SnOHN (Cmc2<sub>1</sub>) by HSE06+D3 => calculated VBM–CBM gap 2.0 eV
Be<sub>7</sub>SiN<sub>6</sub> (Pmm2) by DD-RSH-CAM => calculated VBM–CBM gap 5.2 eV
K11In(PO4)4 (P1) by HSE06 => calculated VBM–CBM gap 4.7 eV
Mg3GeSb4(BF4)4F18 (P1) by DD-r2SCANH with spin-orbit coupling => calculated VBM–CBM gap 8.5 eV
Zn<sub>2</sub>LaNaO<sub>4</sub> (P2<sub>1</sub>/c) by HSE06 => calculated VBM–CBM gap 3.7 eV
CuPt-ordered GaAs<sub>0.5</sub>P<sub>0.5</sub> (R3m) by HSE06 => calculated VBM–CBM gap 1.9 eV [expt.: GaAs0.5P0.5 (alloy, F-43m): band gap = 2.0 eV (300 K)]
AlPd<sub>4</sub>Zn<sub>14</sub>LiO<sub>20</sub> (P-42m) by DD-r2SCANH with spin-orbit coupling => calculated VBM–CBM gap 2.6 eV
AlScO<sub>3</sub> (P2<sub>1</sub>/c) by r2SCAN => calculated VBM–CBM gap 4.9 eV
ZrCl2 (P63/mmc) by HSE06 => calculated VBM–CBM gap 1.4 eV
BiAlSe2 (I4/mcm) by r2SCAN (remark: without spin-orbit coupling) => calculated VBM–CBM gap 0.0 eV
InZnLiAsP (Pmm2) by DD-r2SCANH with spin-orbit coupling => calculated VBM–CBM gap 1.2 eV
skutterudite Ge<sub>3</sub>Ir<sub>2</sub>Se<sub>3</sub> by DD-RSH-CAM with spin-orbit coupling => calculated VBM–CBM gap 1.3 eV
AlO<sub>2</sub>H (Pmn2<sub>1</sub>) by HSE06 => calculated VBM–CBM gap 7.9 eV
NbTiBaRbO<sub>6</sub> (P4mm) by HSE06 => calculated VBM–CBM gap 2.1 eV
inverse trirutile Cr2WO6 (P42/mnm) by r2SCAN+U => calculated VBM–CBM gap 1.8 eV
ZnSiAs2 (P-42c) by DD-RSH-CAM with spin-orbit coupling => calculated VBM–CBM gap 0.8 eV [expt.: ZnSiAs2 (I-42d): band gap = 1.7 eV]